{"formula": "LuNiAs", "sg": "F-43m", "xc": "r²SCAN", "bulk modulus B_0 [GPa]": 117}
{"formula": "trigonal Ta2MgSrBa2O9", "sg": "P3m1", "xc": "r²SCAN", "bulk modulus B_0 [GPa]": 149}
{"formula": "KNa11BiNb3O16", "sg": "C2", "xc": "r²SCAN", "calculated bandgap [eV]": 2.85}
{"formula": "rhombohedral ordered In0.5Ga0.5F3", "sg": "R-3", "xc": "r²SCAN+rVV10", "E_f [eV/atom]": -2.90}
{"formula": "trigonal K2VP2O8", "sg": "P-3", "xc": "r²SCAN+U", "ρ_calc [g/cc]": 2.80}
{"formula": "La4Sc4PS10Cl", "sg": "P1", "case": "neutral Sc vacancy, Sc-rich", "xc": "r²SCAN", "formation enthalpy [eV]": 4.93}
{"formula": "AlNb3O6", "sg": "P6322", "xc": "DD-RSH-CAM with spin-orbit coupling", "calculated DD-RSH-CAM direct–fundamental gap difference E_g,dir − E_g [eV]": 0.25}
{"formula": "hexagonal Al3YC3", "sg": "P6_3/mmc", "case": "(0001) face", "xc": "r²SCAN+rVV10", "remark": "may be polar", "γ_surf [J m⁻²]": 2.14}
{"formula": "hexagonal AlTi3B4", "sg": "P6_3/mmc", "xc": "r²SCAN", "ρ_calc [g/cc]": 4.15, "signed distance to the hull of all other phases (positive above) [meV/atom]": 12, "crystal binding energy relative to isolated atoms [eV/atom]": 6.24, "total DOS at the Fermi energy [per eV per atom]": 0.29}
{"formula": "rhombohedral Be3W2Si", "sg": "R-3m", "case": "(10-14) face", "xc": "r²SCAN", "γ_surf [J m⁻²]": 2.61}
{"formula": "LiCa7Mg16F48", "sg": "C2", "case": "(001) surface", "xc": "r²SCAN", "γ_surf [J m⁻²]": 0.74}
{"formula": "orthorhombic PbTlPd", "sg": "Fmmm", "xc": "r²SCAN", "shear modulus [GPa]": 18, "Young's modulus (Y) [GPa]": 51}
{"formula": "fluorite-type CoSi2", "sg": "Fm-3m", "case": "(331) surface, no spin", "xc": "GGA-PBEsol", "γ_surf [J m⁻²]": 1.93}
{"formula": "triclinic In16Ba24P31Cl", "sg": "P1", "xc": "r²SCAN", "shear modulus [GPa]": 20, "Young's modulus (Y) [GPa]": 52}
{"formula": "lithium niobate-type zinc metagermanate", "xc": "r²SCAN", "E_f [eV/atom]": -1.69}
{"formula": "cubic ordered Mg0.25Hg0.75Se", "sg": "P-43m", "xc": "r²SCANh", "E_f [eV/atom]": -0.58}
{"formula": "orthorhombic Zr3O3N2", "sg": "Cmcm", "xc": "r²SCAN", "volume per atom [Å3/atom]": 14.3}
{"formula": "orthorhombic AlCa3As3", "sg": "Pnma", "xc": "r²SCAN", "shear modulus [GPa]": 33, "Young's modulus (Y) [GPa]": 81}
{"formula": "tetragonal DyAsTe", "sg": "P4/nmm", "xc": "r²SCAN", "volume per atom [Å3/atom]": 25.0, "lab value": "DyAsTe (Pnma): volume = 24.71 Å³/atom (153 K, diffraction)"}
{"formula": "cubic PtMg", "sg": "Pm-3m", "xc": "r²SCAN", "E_f [eV/atom]": -0.88, "lab value": "PtMg (P213): formation enthalpy = -157 kJ/mol (give or take 0.022, at 298 K, by solution calorimetry)"}
{"formula": "hexagonal Nd3LiSiS7", "sg": "P6_3", "xc": "r²SCAN", "bulk modulus B_0 [GPa]": 70}
{"formula": "hexagonal Zn9Ir2Ru", "sg": "P6_3/mmc", "case": "(0001) face", "xc": "the study of adsorption in HSE06+D4 (starting from r²SCAN's structures)", "HSE06+D4 adsorption energy of carbon [eV]": 4.20, "ΔE_ads(CH3) at the HSE06-D4 level [eV]": 0.62, "carbon adsorption energy minus CH3 adsorption energy from HSE06 with the D4 dispersion correction [eV]": 3.58}
{"formula": "orthorhombic InNaTe", "sg": "Cmcm", "xc": "r²SCAN", "volume per atom [Å3/atom]": 32.0}
{"formula": "GaAlN2", "sg": "P3m1", "xc": "r²SCAN+rVV10", "E_f [eV/atom]": -1.19}